Computed values

InSc2Y2N5 (space group I4/mmm) by GGA-PBEsol -> a 3.325 angstrom, c lattice constant 23.19 angstrom, volumetric mass density 5.863 g/cm³, average nearest-neighbor distance ⟨dNN⟩ 2.263 angstrom, minimum first-shell distance around Y 2.298 angstrom, distance from yttrium to the furthest atom in its first coordination sphere 2.516 angstrom
cubic CsPbBr3 (space group Pm-3m), +2.4% uniaxial strain along [110], other dimensions held by rSCAN -> average electron effective mass 0.25 m_e
C2Si3 (space group Cm) by GGA-PBEsol -> volume 11.9 A^3/atom
ordered W0.5Mo0.5Te2, 2D slab by HSE06@PBE -> calculated smallest valence-to-conduction band gap at the same k-point 1.507 eV
KMnFeF6 (space group C2/c) by r²SCAN -> maximum site-projected spin moment 4.570 Bohr magnetons
Al5GaZr6 (space group C2/m), using the Ti6GaAl5 cell parameters by GGA-PBEsol -> electronic DOS in a window of about ±0.4 eV centered on the Fermi energy 0.646 states/eV per atom
eta-carbide Al2NiTi3C by GGA-PBE -> magnetic moment 0.00 Bohr magnetons per atom
ordered Hf0.25Zr0.75O2 (space group P1), uniaxial strain ε = +3% along [001] by GGA-PBE -> energy difference ΔE with respect to the unstrained lattice 7.176 meV per atom, uniaxial stress (tension positive) 6.829 GPa
inverse perovskite strontium lithium hydride by GGA-PBEsol -> frequency of the lowest Γ-point optical mode (negative values denote imaginary frequencies) 298.7 cm^-1
ordered Sn0.25Si0.75 (space group P-4m2), +2% equibiaxial strain in (110), other strain components zero by GW (G0W0 from PBE) -> calculated smallest valence-to-conduction band gap at the same k-point 0.801 eV
Ta2SrBa3O9 (space group P63/mmc), -0.8% (10-10) biaxial strain by r²SCAN -> volume 16.5 A^3/atom [experiment: unstrained Ta2SrBa3O9 (P63/mmc): volume 16.34 Å³/atom (diffraction)]
PbBa2 (space group Pnma) by revPBE+D3(BJ) (remark: doubtful: the gap is so narrow that the bands may be crossed or inverted) -> calculated smallest valence-to-conduction band gap at the same k-point 0.056 eV